First-principles data

crystal & space group & case & method & volume [Å³ per atom] & experimental value \\
\hline
HT-clinoenstatite MgSiO3 & - & - & rigid-ion Morse (force field) & 11.0 & MgSiO3 (Pbca): volume 10.39 Å³/atom (diffraction) \\
HfZr2N3 & I4/mmm & - & PBEsol & 11.7 & - \\
Ti4SSeTe6 & P3m1 & - & rev-vdW-DF2 & 25.5 & - \\
GeSiO4 & C2 & pressure: 6 GPa & rigid-ion Morse (force field) & 13.7 & - \\
CuSbF4 & Cmmm & at 12 GPa & PBEsol & 12.9 & - \\
B6AlP7 & R3m & - & PBE & 12.8 & - \\
SrAuMnAs2 & I-4m2 & - & r2SCAN & 22.1 & - \\
Ti2IrPdSi4 & Pm & +3% biaxial strain parallel to (001) & r2SCAN & 14.8 & - \\
Ag3Sn & Fm-3m & - & PET-MAD-S 1.6 (machine-learned potential) & 19.0 & Ag3Sn (Pmmn): volume 18.49 Å³/atom (diffraction) \\
BiPd & P21/c & - & PBE & 21.9 & BiPd (P63/mmc): volume 22.04 Å³/atom (diffraction) \\
TiVO4 & Cmmm & - & PBEsol & 10.0 & - \\
Gd3Zn4Ge4 & Immm & - & PBE+U & 19.9 & - \\
Al2BN3 & P3m1 & pressure: 8 GPa & PET-OMat-S (machine-learned potential) & 8.8 & - \\
rutile TiO2 & P42/mnm & -1% biaxial strain in the (001) plane & LDA & 10.0 & unstrained TiO2 (P42/mnm): volume 10.41 Å³/atom (diffraction) \\
VCo2Si & Fm-3m & - & vdW-DF-cx & 11.0 & - \\
spinel ZnGa2O4 & Fd-3m & +2.4% uniaxial strain along [111] & LDA & 10.3 & - \\